Calculated properties

1. indium manganese oxide (InMnO₃) (P6₃/mmc, #194): GGA-PBE (remark: not the ground state) density of states within about 0.2 eV of the Fermi level 0.166 states/eV per atom, spin polarisation near the Fermi level -8.77 %, largest spin moment on one atom 3.241 μB [experimental value: InMnO3 (hexagonal manganite, P63cm): ordered moment 3.25 μB (for Mn, 1.5 K, neutron powder diffraction)]
2. ZrTaGe₂Si₂ (C2, #5): rSCAN density of states within about 0.2 eV of the Fermi level 0.245 states/eV per atom
3. cerium platinum silicide (CePtSi₂) (Cmcm, #63), +1% biaxial strain in the (100) plane: GGA-PBE (remark: doubtful) density of states within about 0.2 eV of the Fermi level 1.492 states/eV per atom
4. Li₇Mg intermetallic (P6̄m2, #187), +1.6% biaxial strain in the (0001) plane: DFT-LDA density of states within about 0.2 eV of the Fermi level 0.489 states/eV per atom
5. Pb₅C₄Ge (P3m1, #156): r2SCAN+D3(BJ) density of states within about 0.2 eV of the Fermi level 0.222 states/eV per atom
6. scandium nitride (ScN) (Fm3̄m, #225), on the lattice of TiN: GGA-PBE density of states within about 0.2 eV of the Fermi level 0.038 states/eV per atom
7. L12 Pt₃Pb: r²SCAN density of states within about 0.2 eV of the Fermi level 0.264 states/eV per atom, mean Fermi velocity 3.138 10⁵ m/s, shear modulus (Hill average) 46.80 GPa, Young's modulus (Hill average) 130.0 GPa, elastic constant C11 240.9 GPa, elastic constant C12 171.8 GPa
8. Ca₃TiCAs₂ (P6̄m2, #187): GGA-PBEsol density of states within about 0.2 eV of the Fermi level 0.566 states/eV per atom, spin polarisation near the Fermi level 7.00 %, largest spin moment on one atom 0.659 μB
9. WC-type NbN: GGA-PBE density of states within about 0.2 eV of the Fermi level 0.113 states/eV per atom, shear modulus (Hill average) 213.0 GPa, Young's modulus (Hill average) 521.1 GPa, elastic constant C11 565.3 GPa, elastic constant C12 204.9 GPa, elastic constant C13 132.1 GPa [experimental value: NbN (hexagonal epsilon-NbN, P63/mmc): shear modulus 200.5 GPa (ceramic, 300 K, ultrasonic interferometry); NbN (ε, hexagonal, P63/mmc): Young's modulus 480 GPa]
10. yttrium titanium aluminum carbide (Y₃Ti₃Al₂C₂) (P4mm, #99): r2SCAN+D3(BJ) density of states within about 0.2 eV of the Fermi level 0.657 states/eV per atom
11. chromium molybdenum carbide (CrMoC₂) (R3̄m, #166), +1% biaxial strain in the (0001) plane: DFT-LDA density of states within about 0.2 eV of the Fermi level 0.505 states/eV per atom, mean Fermi velocity 3.804 10⁵ m/s, spin polarisation near the Fermi level 26.27 %, largest spin moment on one atom 1.943 μB
12. HfSnS₂Te₂ (P3m1, #156), -0.5% biaxial strain in the (0001) plane: PBE+D3(BJ) density of states within about 0.2 eV of the Fermi level 0.289 states/eV per atom, energy relative to the unstrained cell 0.413 meV/atom, mean in-plane stress, positive in tension -0.497 GPa